Calculated properties

LiFeO2 (lithium iron dioxide) (R-3m) by DFT (PBEsol) → average DOS within approximately ±0.2 eV of the Fermi level 0.771 states/eV per atom, mean Fermi speed 0.518 10⁵ m/s, spin polarization P close to the Fermi level -100 %, largest single-site spin moment (m_max) 0.871 Bohr magnetons [observed: LiFeO2 (tetragonal, I41/amd): ordered moment 4.5 μB (for Fe, 77 K)]
BaCaNI (Pmm2), at 2 gigapascals by DFT (PBEsol) → average DOS within approximately ±0.2 eV of the Fermi level 0.101 states/eV per atom
MnCoSeTe (P3m1) by DFT (PBE) (remark: doubtful) → average DOS within approximately ±0.2 eV of the Fermi level 0.792 states/eV per atom, mean Fermi speed 3.129 10⁵ m/s, spin polarization P close to the Fermi level 5.02 %, largest single-site spin moment (m_max) 3.733 Bohr magnetons
Ni-Hg-Sn compound Ni4Hg3Sn3 (P2/m) by DFT (PBE) → average DOS within approximately ±0.2 eV of the Fermi level 0.503 states/eV per atom
TiNbGe2 (Cmmm), +1.2% shear strain between [010] and [001] by DFT (PBEsol) → average DOS within approximately ±0.2 eV of the Fermi level 0.534 states/eV per atom, strain-induced change in total energy 0.230 meV/atom, shear component of the stress tensor 0.405 GPa
Nb3MoCrN5 (niobium molybdenum chromium nitride) (P3m1) by DFT (r2SCAN) → average DOS within approximately ±0.2 eV of the Fermi level 0.427 states/eV per atom
TiSe2 (titanium(IV) selenide) (P-3m1), cell parameters taken from HfSe2 by DFT (PBE) (remark: doubtful) → average DOS within approximately ±0.2 eV of the Fermi level 0.245 states/eV per atom
Hf5C2N3 (I4/mmm) by DFT (PBEsol) → average DOS within approximately ±0.2 eV of the Fermi level 0.232 states/eV per atom
GeSi4C4Sn (P3m1), at 2 gigapascals by DFT-LDA (remark: doubtful) → average DOS within approximately ±0.2 eV of the Fermi level 0.194 states/eV per atom
InGaNAs (R3m) by DFT (PBEsol) → average DOS within approximately ±0.2 eV of the Fermi level 0.378 states/eV per atom, mean Fermi speed 7.627 10⁵ m/s
gamma''-iron mononitride, uniaxial strain ∥ [110]: -1.6% by DFT (PBE) → average DOS within approximately ±0.2 eV of the Fermi level 0.654 states/eV per atom, mean Fermi speed 3.636 10⁵ m/s, strain-induced change in total energy 1.885 meV/atom, axial stress under uniaxial loading (tensile positive) -3.632 GPa
TiVO4 (titanium vanadium oxide) (I-4m2), (001) biaxial strain, ε = +1.2% by DFT-LDA → average DOS within approximately ±0.2 eV of the Fermi level 0.514 states/eV per atom, spin polarization P close to the Fermi level 80.84 %, largest single-site spin moment (m_max) 0.592 Bohr magnetons, strain-induced change in total energy 3.089 meV/atom, half-trace of the in-plane stress tensor (compression negative) 4.071 GPa
HfSTe (P3m1), +2% uniaxial strain along [11-20], other dimensions held by DFT-LDA → average DOS within approximately ±0.2 eV of the Fermi level 0.204 states/eV per atom, mean Fermi speed 3.704 10⁵ m/s
TaNb3C2N2 (Pmm2), +0.5% biaxial strain in the (001) plane by WC → average DOS within approximately ±0.2 eV of the Fermi level 0.560 states/eV per atom
SnSe (stannous selenide) (P63/mmc) by r²SCAN+rVV10 → average DOS within approximately ±0.2 eV of the Fermi level 0.170 states/eV per atom, mean Fermi speed 6.445 10⁵ m/s, modulus of rigidity (Hill average) 24.24 GPa, isotropic Young's modulus in the Voigt–Reuss–Hill (VRH) scheme 62.93 GPa, energy relative to the Pnma phase 106.1 meV/atom, Poisson's ratio (Voigt–Reuss–Hill average) 0.298 [observed: SnSe (Pnma): Young's modulus 26.4 GPa (ultrasonic pulse echo), Poisson's ratio 0.37 (ultrasonic pulse echo); SnSe (α, Pnma): shear modulus 16 GPa]
TaSi3C4 (P3m1) by GFN1-xTB (tight binding) → average DOS within approximately ±0.2 eV of the Fermi level 0.355 states/eV per atom
delta-hafnium(III) nitride by DFT (PBE) → average DOS within approximately ±0.2 eV of the Fermi level 0.314 states/eV per atom, mean Fermi speed 10.59 10⁵ m/s, modulus of rigidity (Hill average) 155.4 GPa, isotropic Young's modulus in the Voigt–Reuss–Hill (VRH) scheme 391.2 GPa, elastic modulus C11 588.8 GPa, elastic modulus C12 110.8 GPa [observed: shear modulus 174 GPa (rock salt), Young's modulus 530 GPa (fcc), C11 679 GPa (295 K, neutron scattering), C12 119 GPa (rock salt)]
AlSbP2Cl2 (P2/m) by DFT (PBEsol) (remark: doubtful) → average DOS within approximately ±0.2 eV of the Fermi level 0.254 states/eV per atom
Ga2NP (R3m), -2.4% strain along [0001], no Poisson relaxation by DFT-LDA → average DOS within approximately ±0.2 eV of the Fermi level 0.064 states/eV per atom, strain-induced change in total energy 7.127 meV/atom, axial stress under uniaxial loading (tensile positive) -6.501 GPa
alpha-elemental tin, +1% biaxial strain in (001), no Poisson relaxation by DFT (PBEsol) → average DOS within approximately ±0.2 eV of the Fermi level 0.073 states/eV per atom, strain-induced change in total energy 1.473 meV/atom, half-trace of the in-plane stress tensor (compression negative) 0.891 GPa
Pd (palladium) by DFT (PBEsol) → average DOS within approximately ±0.2 eV of the Fermi level 2.123 states/eV per atom, mean Fermi speed 2.946 10⁵ m/s, modulus of rigidity (Hill average) 54.46 GPa, isotropic Young's modulus in the Voigt–Reuss–Hill (VRH) scheme 150.1 GPa, elastic modulus C11 246.6 GPa, elastic modulus C12 184.2 GPa [observed: shear modulus 43 GPa (polycrystal, coarse-grained, fully dense), Young's modulus 124 GPa (298 K), C11 227.1 GPa (single crystal, 300 K), C12 176.1 GPa (fcc)]
ZrN (zirconium(III) nitride) (P63/mmc), (0001) biaxial strain, ε = +3% by DFT (r2SCAN) → average DOS within approximately ±0.2 eV of the Fermi level 0.247 states/eV per atom, strain-induced change in total energy 38.54 meV/atom, half-trace of the in-plane stress tensor (compression negative) 16.61 GPa
Ni (nickel), +1.5% biaxial strain in (001), no Poisson relaxation by WC → average DOS within approximately ±0.2 eV of the Fermi level 1.756 states/eV per atom, mean Fermi speed 2.739 10⁵ m/s, spin polarization P close to the Fermi level -79.49 %, largest single-site spin moment (m_max) 0.696 Bohr magnetons [observed: unstrained Ni (fcc, Fm-3m): ordered moment 0.6 μB (for Ni, 0 K, neutron diffraction)]
CuSbF4 (Cmmm), at 2 gigapascals by PW91 (remark: doubtful) → average DOS within approximately ±0.2 eV of the Fermi level 0.469 states/eV per atom
RuFe3Pb4 (R3) by DFT-LDA → average DOS within approximately ±0.2 eV of the Fermi level 1.049 states/eV per atom, spin polarization P close to the Fermi level -57.46 %, largest single-site spin moment (m_max) 2.182 Bohr magnetons
VWSe4 (vanadium tungsten selenide), two-dimensional (2D) nanosheet, cell parameters taken from NbWSe4 by DFT (r2SCAN) → average DOS within approximately ±0.2 eV of the Fermi level 0.512 states/eV per atom
rock-salt CdTe (Fm-3m) by PW91+SOC → average DOS within approximately ±0.2 eV of the Fermi level 0.476 states/eV per atom, mean Fermi speed 4.833 10⁵ m/s
W-Mo compound WMo3 (Cmmm), uniaxial strain ∥ [010]: -3% by DFT (PBE) → average DOS within approximately ±0.2 eV of the Fermi level 0.609 states/eV per atom
HfZrN2 (P4/mmm) by DFT (PBE) → average DOS within approximately ±0.2 eV of the Fermi level 0.321 states/eV per atom, mean Fermi speed 9.787 10⁵ m/s, modulus of rigidity (Hill average) 153.8 GPa, isotropic Young's modulus in the Voigt–Reuss–Hill (VRH) scheme 386.0 GPa, elastic modulus C11 460.5 GPa, elastic modulus C12 208.8 GPa
La-Au compound LaAu (Cmcm), at 0.5 gigapascals by WC → average DOS within approximately ±0.2 eV of the Fermi level 0.715 states/eV per atom, mean Fermi speed 4.466 10⁵ m/s
PtPdSi (platinum palladium silicide) (Amm2), (001) biaxial strain, ε = +0.8% by DFT-LDA → average DOS within approximately ±0.2 eV of the Fermi level 0.218 states/eV per atom
SbAs (antimony arsenide) (R3m) by r²SCAN+rVV10 → average DOS within approximately ±0.2 eV of the Fermi level 0.075 states/eV per atom